Cu$_3$AgCo$_3$ [I4mm] / EAM (force field) / atomic volume: 12.5 Å³ per atom
ZrBi$_2$Ag$_2$O$_4$Se$_2$ [I4/mmm], (001) in-plane biaxial strain of +1.5%, no out-of-plane cell relaxation / DFT (r2SCAN) / mean NN distance: 2.479 angstrom / shortest bond length from O to its first coordination sphere: 2.305 angstrom / longest O–neighbour distance in the first coordination sphere: 2.750 angstrom
PtSiGe [P4/nmm] / DFT (r2SCAN) / mean density of states in a window of roughly ±0.4 eV centred on E$_F$: 0.298 states/eV per atom
C$_{10}$H$_{22}$MgN$_4$O$_{16}$P$_4$ [P$\bar{1}$], external pressure of 4 GPa / rVV10 / lattice constant a: 6.939 angstrom / b lattice parameter: 8.433 angstrom / c-axis lattice parameter: 8.907 angstrom / crystal density: 2.126 g/cm^3 / mean NN distance: 1.184 angstrom / shortest bond length from O to its first coordination sphere: 0.982 angstrom
CoPd$_2$NbSi$_4$ [Pm], fixed ZrPd$_2$CoSi$_4$ cell / DFT (LDA) / mean density of states in a window of roughly ±0.2 eV centred on E$_F$: 0.369 states/eV per atom
CaSF [C2/m] / HSEsol+SOC / min. optical phonon freq. at Γ (imag. as negative): 100.9 1/cm
LiTiSn2O6 [I4/m] / MS2 (remark: doubtful: it includes the strain energy of another functional's geometry) / heat of formation: -1.87 eV atom⁻¹
Ti$_2$BaO$_5$ [Pnma], +1.6% uniaxial strain parallel to [010] / hybrid DFT (HSE06) / calculated minimum direct energy gap: 4.618 eV
RuPu [Pm$\bar{3}$m], +1.6% uniaxial strain parallel to [110] / DFT (r2SCAN) (remark: doubtful) / atomic volume: 19.7 Å³ per atom; vs experimental value: unstrained RuPu (Pm-3m): volume 19.03 Å³/atom (diffraction)
W$_5$Mo$_4$ [C2/m] / PET-OMat-S (machine-learned potential) / atomic volume: 16.0 Å³ per atom
SrVSbO6 [P1] / DFT (PBEsol) (remark: doubtful: two programs disagree under PBEsol) / extinction coefficient κ (λ = 193 nm): 1.226
In$_4$Pd$_6$AgAu [P3m1], fixed AuAgCu$_6$In$_4$ cell / DFT (PBEsol) / mean density of states in a window of roughly ±0.4 eV centred on E$_F$: 0.334 states/eV per atom
Co5Fe [Cmmm], on the lattice of Cu5Fe / hybrid DFT (HSE06) (remark: doubtful: the cell isn't fully relaxed) / calculated electronic band gap: 0.00 eV
Ni$_3$Sb [I4/mmm] / PBEsol+DMFT / largest screened d-shell local moment in the paramagnetic phase: 0.087 μ_B / maximum equal-time d-shell moment: 0.965 μ_B / effective mass enhancement: 1.455
MgGeZnSe3 [P3m1] / DFT (LDA) (remark: doubtful: it includes the strain energy of another functional's geometry) / heat of formation: -0.61 eV atom⁻¹
C$_3$Si$_7$ [Cm] / PET-OMat-S (machine-learned potential) (remark: without LO-TO splitting) / highest optical phonon frequency at Γ: 744 1/cm
CuLu$_2$O$_4$ [I4/mmm] / optB88-vdW (remark: doubtful: it includes the strain energy of another functional's geometry) / heat of formation: -2.93 eV atom⁻¹
W$_2$TaN$_3$ [R32] / TM / atomic volume: 10.4 Å³ per atom
Tl$_2$Se [P$\bar{3}$m1], fixed In$_2$Se cell / DFT (r2SCAN) / mean density of states in a window of roughly ±0.2 eV centred on E$_F$: 0.146 states/eV per atom
Na2Sc2As2O [I4/mmm], +3.6% uniaxial strain along [001], other dimensions held / v2-sregTM / mean density of states in a window of roughly ±0.2 eV centred on E$_F$: 0.080 states/eV per atom
MgNb$_4$C$_2$As [P$\bar{6}$m2] / BEEF-vdW / atomic volume: 15.3 Å³ per atom
Ag3TlZrS4 [P-43m] / hybrid DFT (HSE06) / atomic volume: 27.9 Å³ per atom
SnPb$_3$Se$_3$Te [Amm2], (001) biaxial strain, ε = -3% / DFT (r2SCAN) / reflectivity R(λ = 589 nm): 57.65 % / refractive index at 589 nm: 5.886 / extinction coefficient κ (λ = 589 nm): 2.859 / refractive index at 193 nm: 0.942 / extinction coefficient κ (λ = 193 nm): 1.446
BiSe$_2$ [P$\bar{1}$], external pressure of 3 GPa / r2SCAN+D3(BJ) / harmonic average of the effective mass of holes over crystal directions: 0.252 m₀